r²SCANh gives triclinic Zn2HgTe3 (space group P1) a theoretical bandgap of 0.96 eV.

HSE06+D3(BJ) gives trigonal Hf3S5Te (space group P3m1) (+4.5% shear strain between [11-20] and [0001]) a theoretical bandgap of 0.00 eV.

HSE06 gives trigonal Ga4Al2PSb5 (space group P3m1) (+0.75% uniaxial strain along [1-100]) a theoretical bandgap of 0.40 eV.

HSE06 gives tetragonal SiO2 (space group I4_1/amd) a theoretical bandgap of 8.47 eV. In experiments on SiO2 (amorphous, fused silica), the band gap is 9.0 eV (298 K).

HSE06 gives trigonal AsAlNSb (space group P3m1) a theoretical bandgap of 0.24 eV.

HSE06 predicts that tetragonal Pb2ZrTiN4 (space group P4mm) has a theoretical bandgap of 1.12 eV.

HSE06 gives monoclinic Sr2Ni2As2N (space group C2/m) (+2% uniaxial strain along [001], other dimensions held) a theoretical bandgap of 0.00 eV.

HSE06 predicts that trigonal V2RhS4Se2 (space group P3m1) has a theoretical bandgap of 0.00 eV.

vdW-DF-C09 gives hexagonal La3CuZrS7 (space group P6_3) (+2.4% biaxial strain in the (10-10) plane, other dimensions held) a theoretical bandgap of 1.96 eV.

r2SCAN predicts that tetragonal BiGaO2S (space group P4mm) has a theoretical bandgap of 1.81 eV.

HSE06 gives AlB2-type PuB2 (+3% uniaxial strain along [0001], other dimensions held) (remark: not the ground state) a theoretical bandgap of 0.00 eV.

HSE06 predicts that Sr2Os4GeP3 (space group Amm2) (at 12 GPa) has a theoretical bandgap of 0.00 eV.

LDA gives orthorhombic Nb5Ag (space group Cmmm) (+1.6% uniaxial strain along [001]) a theoretical bandgap of 0.00 eV.

r2SCAN predicts that orthorhombic Cr2MoCo5 (space group Cmmm) has a theoretical bandgap of 0.00 eV.

HSE06+D3 predicts that CSe2 (space group Pbcn) has a theoretical bandgap of 3.12 eV.

LDA+SOC predicts that 1T-MnTe2 has a theoretical bandgap of 0.00 eV.

PBEsol gives NaCl-type KBr (+1.5% uniaxial strain along [111]) a theoretical bandgap of 4.30 eV. In experiments on unstrained KBr (rock-salt, Fm-3m), the band gap is 7.5 eV (approximate).

GAM predicts that cubic Mg4La4CdHg3In4 (space group P-43m) has a theoretical bandgap of 0.00 eV.

HSE06 predicts that orthorhombic LiTaO3 (space group Pnma) (at 6 GPa) has a theoretical bandgap of 4.55 eV. As measured, LiTaO3 (R3c) at ambient pressure has a band gap of 4.8 eV (powder, UV-vis diffuse reflectance).

r2SCAN predicts that tetragonal RbGaHf2O6 (space group P4/mmm) (+4.5% biaxial strain in the (110) plane, other dimensions held) has a theoretical bandgap of 1.91 eV.

B3PW91 predicts that Ca4TeSF4 (space group Cmmm) has a theoretical bandgap of 3.72 eV.

GLLB-SC gives orthorhombic YSCl (space group Pmmn) a theoretical bandgap of 5.16 eV.

r²SCANh predicts that monoclinic MgV2O2F8 (space group C2/m) (at 1 GPa) has a theoretical bandgap of 4.64 eV.

DSH predicts that BeP2 (space group P21/c) (+1% biaxial strain in the (010) plane) has a theoretical bandgap of 1.85 eV.